At the PBEsol level, PtCd5 in P-6m2 shows a compression modulus of 78 GPa. At the r2SCAN+rVV10 level, Al2Se3 in P3m1 shows an average volume per atom of 22.9 Å³ per atom. As measured, Al2Se3 (Cc) has a volume of 24.63 Å³/atom (diffraction). According to DD-RSH-CAM, AlNbO₄ in Pnc2 has a calculated band gap E_g of 5.85 eV. According to AM05, BaNi2Si2O7 in I4/mmm (remark: not the ground state) has an average DOS within approximately ±0.4 eV of the Fermi level of 0.347 states/eV per atom, a spin polarization near the Fermi level of -9.72 % and a largest single-site spin moment (m_max) of 1.511 Bohr magnetons. According to TASK, xenotime-type LuO₄P has a calculated band gap E_g of 8.42 eV. In the lab, LuO4P (I41/amd) shows a band gap of 8.27 eV (approximate value). At the HSE06+D3(BJ) level, TaF4 in I4/mmm (-1% biaxial strain in the (001) plane) (remark: without LO-TO splitting) shows an ω_max(Γ) of 667 cm^-1. At the PBEsol level, AgNTi₂Zr in P4/mmm (+2% uniaxial deformation along [110], cell otherwise fixed) shows an average DOS within approximately ±0.2 eV of the Fermi level of 0.871 states/eV per atom, an E_strained − E_unstrained of 5.154 meV per atom and a uniaxial stress (+ tensile, − compressive) of 5.471 GPa. According to HSEsol, O₆V₂Zn in Amm2 has a calculated E_g (direct) of 3.230 eV. In experiments on O6V2Zn (C2/m), the smallest direct gap is 2.6 eV (powder, diffuse reflectance). At the PBEsol level, CuGa₂Ir₂MnTi₂ in P4̄m2 shows a compression modulus of 217 GPa. At the r2SCAN level, GaGe₂InO₇ in Imma (remark: doubtful: the cell and its end members may not have kept one structure) shows a ΔH_mix relative to In₂Ge₂O₇ (Fd3̄m) and Ga₂Ge₂O₇ (Fd3̄m) of -5.789 meV per atom. At the r2SCAN level, BaSrFe2Rh2P4 in C222 shows a heat of formation of -0.90 eV atom⁻¹. According to PBEsol, B2 CoFe has an average DOS within approximately ±0.2 eV of the Fermi level of 0.784 states/eV per atom, a mean Fermi velocity ⟨v_F⟩ of 3.761 10⁵ m/s, a spin polarization near the Fermi level of -60.27 % and a largest single-site spin moment (m_max) of 2.742 Bohr magnetons. Measurements on it find an ordered moment of 3 μB (B2, for Fe, ordered alloy, approximate value, polarised neutron diffraction). According to LAK, SSeTeZn₃ in Imm2 has a calculated E_g (direct) of 1.958 eV. At the PET-OMAD-S (machine-learned potential) level, Al₅PtTi in P4/mmm shows a heat of formation of -0.52 eV atom⁻¹. At the TASK level, ClN₃ in Cmc2₁ shows a calculated E_g (direct) of 3.136 eV. According to HSE06, Ti3RhNi2 in P4/mmm has a heat of formation of -0.50 eV atom⁻¹.